{"compound": "Al₂Te₄O₁₁", "space_group": "P2₁/c", "method": "r2SCAN+rVV10", "shear modulus μ [GPa]": 43, "Young modulus [GPa]": 106}
{"compound": "Ti₁₅AgN₈", "space_group": "Imm2", "method": "r²SCAN", "cell volume per atom [Å³ per atom]": 12.5}
{"compound": "In₃Ag₅", "space_group": "C2/c", "method": "r²SCAN", "cell volume per atom [Å³ per atom]": 19.3}
{"compound": "Ag2ZrTeO6", "space_group": "R-3", "system": "(02-21) surface", "method": "r²SCAN", "remark": "may be polar", "surface energy σ [J/m²]": 1.22}
{"compound": "tetragonal yttrium digermanate", "method": "DD-r2SCANH with spin-orbit coupling", "DD-r2SCANH minimum direct gap minus fundamental gap [eV]": 0.00}
{"compound": "Bi₂RhLa₅", "space_group": "Pnma", "method": "r2SCAN+rVV10", "E_f [eV per atom]": -0.92}
{"compound": "Hf3Sn", "space_group": "P63/mmc", "system": "(0001) surface", "method": "r2SCAN+rVV10", "surface energy σ [J/m²]": 1.80}
{"compound": "WLaBO₆", "space_group": "P2₁", "method": "r²SCAN", "total magnetic moment per atom [μ_B/atom]": 0.00}
{"compound": "Zn₃P₂S₈", "space_group": "P4̄n2", "method": "r²SCAN", "cell volume per atom [Å³ per atom]": 21.5, "measured": "volume = 21.31 Å³/atom (diffraction)"}
{"compound": "Sn₃InTe₄", "space_group": "P4/mmm", "method": "r2SCAN+rVV10", "cell volume per atom [Å³ per atom]": 31.2}
{"compound": "CaLiSb", "space_group": "F4̄3m", "method": "HSE06 with spin-orbit coupling", "calculated band gap [eV]": 1.02}
{"compound": "BaYCuTe3", "space_group": "Cmcm", "method": "r2SCAN+rVV10", "density [g/cc]": 6.03, "signed distance to the hull of all other phases (positive above) [meV atom⁻¹]": -35, "E_coh per atom [eV per atom]": 4.52}